First-principles data

At the LDA level, ZrCuAl2 (P4/mmm) shows a density of states within about 0.2 eV of the Fermi energy of 0.386 states/eV per atom and a Fermi-surface average of vF of 5.482 10⁵ m/s.
According to optB88-vdW+SOC, V3Mn2Fe (P4/mmm) has a density of states within about 0.2 eV of the Fermi energy of 0.846 states/eV per atom, a maximum local spin moment of 0.492 μB and a maximum on-site orbital magnetic moment (absolute value) of 0.007 μB.
According to N12, NbRh2 (P6_3/mmc) has a density of states within about 0.2 eV of the Fermi energy of 1.031 states/eV per atom.
At the PBEsol level, SrRhSi6 (P4/mmm) shows a density of states within about 0.2 eV of the Fermi energy of 0.187 states/eV per atom.
According to rev-vdW-DF2, Pt2Cu (C2/c) has a density of states within about 0.2 eV of the Fermi energy of 1.149 states/eV per atom.
At the PBEsol level, BaCaIr2Ge6 (Amm2) (under an applied pressure of 6 GPa) shows a density of states within about 0.2 eV of the Fermi energy of 0.354 states/eV per atom.
According to PBEsol, YZrP2 (R-3m) has a density of states within about 0.2 eV of the Fermi energy of 0.381 states/eV per atom, a Fermi-surface average of vF of 6.357 10⁵ m/s, a Voigt–Reuss–Hill shear modulus of 73.59 GPa, an isotropic Young's modulus in the Voigt–Reuss–Hill (VRH) scheme of 182.8 GPa, a stiffness matrix element C11 of 210.7 GPa and a stiffness matrix element C12 of 57.47 GPa.
At the MS2 level, TaSi2C3 (P3m1) (fixed TiSi2C3 cell) shows a density of states within about 0.2 eV of the Fermi energy of 0.371 states/eV per atom.
At the SCAN level, PtCu3 (Pm-3m) (at 3 GPa) shows a density of states within about 0.2 eV of the Fermi energy of 0.480 states/eV per atom.
According to PBEsol+SOC, HfFeIrTl (F-43m) has a density of states within about 0.2 eV of the Fermi energy of 0.383 states/eV per atom.
At the rVV10 level, AuPd2In3 (P4/mmm) shows a density of states within about 0.2 eV of the Fermi energy of 0.313 states/eV per atom.
At the HSE06 level, tungsten (W) (Im-3m) (-0.5% [111] uniaxial strain) shows a density of states within about 0.2 eV of the Fermi energy of 0.299 states/eV per atom and a Fermi-surface average of vF of 9.729 10⁵ m/s.
At the vdW-DF-C09 level, SrPb2Bi (P4/mmm) (remark: doubtful) shows a density of states within about 0.2 eV of the Fermi energy of 0.563 states/eV per atom.
At the WC level, Mn2GaGe (I4mm) (remark: doubtful: the result may owe much to the strain of another method's geometry) shows a density of states within about 0.2 eV of the Fermi energy of 0.926 states/eV per atom, a Fermi-surface average of vF of 2.512 10⁵ m/s, a spin polarization near the Fermi level of -21.03 % and a maximum local spin moment of 2.805 μB.
At the HISS level, CaYIr2Ga (Imm2) shows a density of states within about 0.2 eV of the Fermi energy of 0.391 states/eV per atom, a Voigt–Reuss–Hill shear modulus of 48.35 GPa, an isotropic Young's modulus in the Voigt–Reuss–Hill (VRH) scheme of 127.5 GPa, a Poisson's ratio (Hill) of 0.319, an isotropic aggregate VP of 4.336 km/s and a transverse elastic wave velocity in the polycrystal of 2.237 km/s.
At the HSE06 level, Ti3Pt4 (I4/mmm) (-0.8% [100] uniaxial strain) shows a density of states within about 0.2 eV of the Fermi energy of 0.498 states/eV per atom, a strain-induced change in total energy of 0.371 meV atom⁻¹ and a uniaxial normal stress (compression negative) of -0.883 GPa.
According to HSE06, Pd2Si (Immm) has a density of states within about 0.2 eV of the Fermi energy of 0.249 states/eV per atom and a Fermi-surface average of vF of 10.70 10⁵ m/s.
At the r2SCAN level, Sr2Fe2OS2F2 (I4/mmm) shows a density of states within about 0.2 eV of the Fermi energy of 0.245 states/eV per atom, a spin polarization near the Fermi level of -99.68 % and a maximum local spin moment of 3.433 μB. Experiment gives it an ordered moment of 3.3 μB (for Fe, 12 K, neutron powder diffraction).
According to LDA, Ti3Pt (Pm-3n) (+2% biaxial strain in the (111) plane, other dimensions held) has a density of states within about 0.2 eV of the Fermi energy of 1.247 states/eV per atom, a strain-induced change in total energy of 13.92 meV atom⁻¹ and a direction-averaged in-plane stress σip (positive for tension) of 7.335 GPa.
At the rev-vdW-DF2 level, Zr4W (I4/m) shows a density of states within about 0.2 eV of the Fermi energy of 1.255 states/eV per atom.
At the r2SCAN+rVV10+SOC level, Ba2ZnCuAl6 (R-3m) shows a density of states within about 0.2 eV of the Fermi energy of 0.481 states/eV per atom.
At the PBEsol level, In2GaBi3 (Cm) shows a density of states within about 0.2 eV of the Fermi energy of 0.426 states/eV per atom.
According to PBEsol, PtAu2Zn (P4/mmm) has a density of states within about 0.2 eV of the Fermi energy of 0.166 states/eV per atom, a Fermi-surface average of vF of 7.638 10⁵ m/s, a Voigt–Reuss–Hill shear modulus of 59.79 GPa, an isotropic Young's modulus in the Voigt–Reuss–Hill (VRH) scheme of 162.3 GPa, a stiffness matrix element C11 of 247.8 GPa and a stiffness matrix element C12 of 154.1 GPa.
At the HSE06 level, TaWV2P4 (Fmm2) shows a density of states within about 0.2 eV of the Fermi energy of 0.315 states/eV per atom.
According to HSE06, TiV2SiC4 (P3m1) has a density of states within about 0.2 eV of the Fermi energy of 0.317 states/eV per atom, a Voigt–Reuss–Hill shear modulus of 76.63 GPa, an isotropic Young's modulus in the Voigt–Reuss–Hill (VRH) scheme of 205.4 GPa, a stiffness matrix element C11 of 354.5 GPa, a stiffness matrix element C12 of 145.1 GPa and a stiffness matrix element C13 of 140.3 GPa.
According to r2SCAN+rVV10, NiW3B4 (Cm) has a density of states within about 0.2 eV of the Fermi energy of 0.342 states/eV per atom.
At the r2SCAN level, W6IrAl (Pm-3) shows a density of states within about 0.2 eV of the Fermi energy of 0.811 states/eV per atom.
According to WC, ZnSc2O (R3m) has a density of states within about 0.2 eV of the Fermi energy of 0.794 states/eV per atom and a Fermi-surface average of vF of 2.314 10⁵ m/s.
According to LDA, Pt2MgGa (P4/mmm) has a density of states within about 0.2 eV of the Fermi energy of 0.259 states/eV per atom.
According to TM, fct CoPt (+2% [001] uniaxial strain) has a density of states within about 0.2 eV of the Fermi energy of 0.831 states/eV per atom, a Fermi-surface average of vF of 4.471 10⁵ m/s, a spin polarization near the Fermi level of -55.05 %, a maximum local spin moment of 1.962 μB, a strain-induced change in total energy of 3.508 meV atom⁻¹ and a uniaxial normal stress (compression negative) of 4.498 GPa. Measurements on CoPt (P4/mmm) find an ordered moment of 1.7 μB (for Co, on a powder).
According to PBEsol, Y4Au3Li (P4/mmm) (+1.2% biaxial strain parallel to (001)) has a density of states within about 0.2 eV of the Fermi energy of 0.703 states/eV per atom, a strain-induced change in total energy of 2.609 meV atom⁻¹ and a direction-averaged in-plane stress σip (positive for tension) of 1.448 GPa.
At the r2SCAN level, TaNb4Mo (Cmmm) (-1% uniaxial strain along [100]) shows a density of states within about 0.2 eV of the Fermi energy of 1.165 states/eV per atom, a strain-induced change in total energy of 0.979 meV atom⁻¹ and a uniaxial normal stress (compression negative) of -1.787 GPa.